{"formula": "Ho3Pd3Ga8", "sg": "Immm", "case": "(001) surface", "xc": "r2SCAN", "surface energy γ [J m⁻²]": 1.3}
{"formula": "cubic Ta-Al compound Ta3Al", "sg": "Pm-3n", "xc": "r2SCAN", "E_f [eV per atom]": -0.2, "expt.": "Ta3Al (phase not stated): formation enthalpy = -37.2 kJ/mol (298 K, Knudsen effusion mass spectrometry)"}
{"formula": "rhombohedral zinc indium gallium oxide ZnInGaO4", "sg": "R3m", "case": "temperature: 300", "xc": "Boltzmann equation in the hybrid HSE06", "average lattice thermal conductivity at 300 K from the Boltzmann transport equation (HSE06) [W/mK]": 22.73, "lowest principal lattice thermal conductivity (LTC) at 300 K from an HSE06 phonon BTE calculation [W/mK]": 17.53, "κ_ph anisotropy ratio (max/min, 300 K, HSE06-BTE)": 1.44, "mean relative phonon linewidth at 300 K (BTE, HSE06) [%]": 1.43, "κ_C/(κ_P + κ_C) at 300 K (phonon BTE, HSE06) [%]": 1.01}
{"formula": "orthorhombic manganese platinum oxide MnPt3O6", "sg": "Cmmm", "xc": "r²SCAN+U", "phonon mean free path at 50% cumulative lattice thermal conductivity at 300 K (BTE, r2SCAN+U) [nm]": 147.4, "four-phonon contribution to the total scattering rate of heat-carrying phonons at 300 K (BTE, r2SCAN+U) [%]": 7.8, "r2SCAN+U isotope effect P = κ_pure/κ_nat − 1 on the lattice thermal conductivity at 300 K [%]": 0.73}
{"formula": "triclinic lutetium zirconium oxide Lu4Zr3O12", "sg": "P-1", "xc": "r2SCAN", "phononic thermal conductivity κ_ph parallel to the crystallographic a axis at 300 K from the BTE at the r2SCAN level [W/mK]": 4.68, "b-axis lattice thermal conductivity at 300 K from the Boltzmann transport equation with r2SCAN [W/mK]": 5.43, "κ_L along c at 300 K (r2SCAN-BTE) [W/mK]": 4.35, "Λ_50 at 300 K (phonon BTE, r2SCAN) [nm]": 53.6, "average LTC at 300 K excluding isotope scattering, from r2SCAN Boltzmann transport calculations [W/mK]": 4.92, "four-phonon contribution to the total scattering rate of heat-carrying phonons at 300 K (BTE, r2SCAN) [%]": 7.7}
{"formula": "triclinic scandium molybdenum nitride Sc3MoN4", "sg": "P-1", "case": "temperature: 300", "xc": "Boltzmann equation in r²SCAN", "⟨Γ/ω⟩ (phonon BTE, r2SCAN, 300 K) [%]": 0.79}
{"formula": "cubic nickel zinc carbide Ni6Zn2C", "sg": "Fm-3m", "case": "pH: 7", "xc": "a Pourbaix diagram (r²SCAN, with tabulated energies of ions and oxides)", "thermodynamic driving force for aqueous decomposition at pH 7 and a potential of 1.23 V [eV per atom]": 2.74, "proportion of atoms other than O and H forming aqueous or gaseous species at 1.23 V and pH 7 [%]": 100, "volume ratio of oxygen-containing solid products to the parent phase at pH 7 and 1.23 V": 0.0}
{"formula": "trigonal CaGe4O9", "sg": "P321", "xc": "r2SCAN", "mass density [g/cm^3]": 4.60, "signed distance to the hull of all other phases (positive above) [meV per atom]": 54, "cohesion energy [eV per atom]": 5.11, "expt.": "CaGe4O9 (hexagonal): density = 4.61 g/cm³"}
{"formula": "orthorhombic Ho2PoS2", "sg": "Immm", "xc": "HSE06", "remark": "4f moments left out", "net magnetic moment μ [μB per atom]": 0.0}
{"formula": "padmaite (PdBiSe)", "xc": "r²SCAN+rVV10", "mean atomic volume [Å3/atom]": 22}
{"formula": "orthorhombic uranium ruthenium phosphide U3Ru4P4", "sg": "Immm", "xc": "r2SCAN", "E_f [eV per atom]": -0.9}
{"formula": "hexagonal scandium cobalt germanide ScCo3Ge2", "sg": "P6_3/mmc", "case": "spin-restricted", "xc": "r2SCAN", "mass density [g/cm^3]": 7.81, "cohesion energy [eV per atom]": 4.64, "total DOS at the Fermi energy [per eV per atom]": 0.473}
{"formula": "Mg3HgO4", "sg": "Pmn21", "xc": "the Bethe-Salpeter equation for an X-ray absorption spectrum (on r²SCAN's bands)", "remark": "at one of O's 3 sites", "BSE absorption cross-section at the first O K-edge peak [Mb]": 1.02}
{"formula": "tetragonal potassium zinc oxide K2Zn6O7", "sg": "P4_2/mnm", "xc": "HSE06", "smallest HSE06 direct gap between the first and second conduction bands near the band edge (up to 5 eV) [eV]": 1.55}
{"formula": "tetragonal Hf-Pd compound Hf2Pd", "sg": "I4/mmm", "xc": "r²SCAN+rVV10", "bulk modulus B_0 [GPa]": 148}
{"formula": "triclinic K2Si4O9", "sg": "P-1", "xc": "r2SCAN", "mean atomic volume [Å3/atom]": 16, "expt.": "K2Si4O9 (P63/m): volume = 12.00 Å³/atom (diffraction)"}